Computed values

Formula & Space group & System & Functional & Result & measured \\
\hline
delta-WN & - & - & PBEsol & volume 10.1 Å³/atom & volume 10.23 Å³/atom (diffraction) \\
RbAlSi & P$\bar{6}$m2 & - & SOGGA11-X & volume 29.9 Å³/atom & - \\
Mg$_{2}$AsH & R$\bar{3}$m & - & PBEsol & volume 15.5 Å³/atom & - \\
SnSi2 & I41/amd & -1.5% biaxial strain in the (001) plane & r²SCAN & lowest optical phonon at the zone centre (negative if imaginary) 71.56 cm⁻¹; mean lattice thermal conductivity at 300 K 47.26 W/(m K); lattice thermal conductivity across the c axis at 300 K 53.53 W/(m K); lattice thermal conductivity along the c axis at 300 K 34.71 W/(m K); mean lattice thermal conductivity at 300 K with a single isotope of each element 54.66 W/(m K) & - \\